First-principles data

- B3 MgO: PBEsol formation energy -2.64 eV per atom [measured: MgO (periclase, Fm-3m): formation enthalpy -601.49 kJ/mol (298 K, calorimetry)]
- Ga2AlSbAs2 (P3m1, trigonal): r2SCAN (remark: doubtful: it includes the strain energy of another functional's geometry) formation energy -0.40 eV per atom
- ordered LiTa0.5Nb0.5O3 (C2, monoclinic): PBE0@PBE computed band gap 6.46 eV
- PtMo2ReS8 (P3m1, trigonal): PBE+D3(BJ) volume per atom 17.3 Å³ per atom
- NiPd (P-6m2): PBEsol ħω_p,c 6.056 eV, direction-averaged ρλ 5.312 10⁻¹⁶ Ω m², basal-plane ρλ 5.678 10⁻¹⁶ Ω m², ρλ along the c-axis 4.704 10⁻¹⁶ Ω m², Poisson's ratio (Voigt–Reuss–Hill average) 0.358, polycrystalline P-wave velocity 5.208 km s⁻¹
- Cu3Cl2Br (Immm): PBE calculated density 5.279 g/cc, average distance from each atom to its closest neighbor 2.551 angstrom, a-axis lattice constant 3.697 angstrom, b-axis length 5.269 angstrom, c 11.03 angstrom, average distance from the Cu site to its 6 nearest neighbors 2.617 angstrom
- Ca2SnTiO6 (Amm2): SevenNet-l3i5 (machine-learned potential) volume per atom 13.0 Å³ per atom
- ordered HgS0.5Se0.5 (P3m1, trigonal): PET-OMAD-S+D3(BJ) (machine-learned potential) elastic stiffness constant C44 9.61 GPa, Poisson's ratio (Voigt–Reuss–Hill average) 0.409, polycrystalline P-wave velocity 3.013 km s⁻¹, speed of sound (shear waves, polycrystal) 1.184 km s⁻¹, Debye temperature (elastic) 134.6 K
- BaZrO3 (P4mm, tetragonal), at 8 GPa: PET-OMAD-S+D3(BJ) (machine-learned potential) volume per atom 13.7 Å³ per atom [measured: BaZrO3 (Pm-3m) at ambient pressure: volume 14.73 Å³/atom (diffraction)]
- Ni3HgIn (P63/mmc): PBE magnetization M 0.00 μB per atom
- CaLaRu2O6 (Fm-3m, cubic): PBE calculated density 6.423 g/cc, average distance from each atom to its closest neighbor 2.139 angstrom, a-axis lattice constant 7.902 angstrom, average distance from the Ca site to its 12 nearest neighbors 2.794 angstrom
- MgGaAlSe4 (I-4, tetragonal): r2SCAN lowest optical phonon frequency at Γ (imaginary shown as negative) 83.07 cm-1, mean electronic dielectric constant ε_∞ 5.343, direction-averaged n(0) 2.312, linear birefringence (e-ray index minus o-ray index) 0.058
- YAlInN3 (P3m1, trigonal): LDA computed lowest direct bandgap 1.874 eV
- ordered Cd0.5Hg0.5S0.5Se0.5 (R3m, rhombohedral), -1% uniaxial strain along [0001]: PBEsol lowest optical phonon frequency at Γ (imaginary shown as negative) 27.45 cm-1
- ordered GaP0.75As0.25 (Cm, monoclinic), +3% uniaxial strain along [010], other dimensions held: SCAN conduction-band effective mass 0.09 m0
- InGa2Al3P6 (Pm, monoclinic): PBEsol formation energy -0.45 eV per atom
- Cd3Hg3Be5ZnS12 (P31m, trigonal), -3% biaxial strain in the (0001) plane: PBE conduction-band effective mass 0.15 m0
- Nb5As4 (I4/m, tetragonal): LDA (remark: doubtful: it includes the strain energy of another functional's geometry) formation energy -0.64 eV per atom
- Y2GaSn2As (Amm2, orthorhombic), -0.8% uniaxial strain along [100]: PBE distance from yttrium to the furthest atom in its first coordination sphere 3.424 angstrom, mean transverse normal strain 0.243 %
- NiCo2As2Cl2 (Cm, monoclinic): PET-OMat-S (machine-learned potential) volume per atom 16.8 Å³ per atom
- IrO2 (P42/mnm, tetragonal), -4.5% uniaxial strain along [001], other dimensions held: PBEsol average distance from each atom to its closest neighbor 1.923 angstrom, minimum first-shell distance around O 1.923 angstrom, distance from oxygen to the furthest atom in its first coordination sphere 1.947 angstrom
- LuIn3 (Pm-3m): PBE near-Fermi-level density of states (DOS, window half-width ≈ 0.2 eV) 0.423 states/eV per atom, shear modulus (VRH average) 23.81 GPa, aggregate Young's modulus Y (VRH) 62.59 GPa, elastic stiffness constant C11 85.69 GPa, elastic stiffness constant C12 41.50 GPa, elastic stiffness constant C44 25.02 GPa
- B20 OsSi, +2% biaxial strain in the (111) plane: PBEsol (remark: without LO-TO splitting) highest Γ-point phonon frequency 484 cm-1
- AuZr2 (I4/mmm, tetragonal): rev-vdW-DF2 near-Fermi-level density of states (DOS, window half-width ≈ 0.2 eV) 0.545 states/eV per atom
- LiNbO3 (C2/m, monoclinic), -0.75% biaxial strain in the (010) plane: CHGNet 0.3.0+D3(BJ) (machine-learned potential) volume per atom 11.8 Å³ per atom [measured: unstrained LiNbO3 (R3c): volume 10.62 Å³/atom (293 K, diffraction)]
- ordered YSc0.5Ga0.5N2 (R-3m, rhombohedral): TPSS conduction-band effective mass 0.30 m0
- rhombohedral GdCr3B4O12: PBE+U a-axis lattice constant 9.604 angstrom, c 7.647 angstrom [measured: a = 9.47, c = 7.498 Å (alpha, rhombohedral huntite-type, 300 K, hexagonal setting, powder XRD)]
- ScMnB4 (Pbam): PBE largest on-site spin moment 0.890 Bohr magnetons
- GeSi2N4 (P21/m), +1% uniaxial strain along [010]: HSE06@PBE computed lowest direct bandgap 5.341 eV
- TaWCN (R3m, rhombohedral): PET-MAD-S 1.6 (machine-learned potential) shear modulus (VRH average) 93.58 GPa, aggregate Young's modulus Y (VRH) 253.3 GPa, elastic stiffness constant C11 420.1 GPa, elastic stiffness constant C12 227.7 GPa, elastic stiffness constant C13 216.5 GPa, elastic stiffness constant C33 427.2 GPa
- ZrTiSi2 (Pmn21), -1.5% uniaxial strain along [010]: r2SCAN volume per atom 16.1 Å³ per atom
- Al2InGaO6 (R3): SevenNet-l3i5 (machine-learned potential) (remark: without LO-TO splitting) highest Γ-point phonon frequency 670 cm-1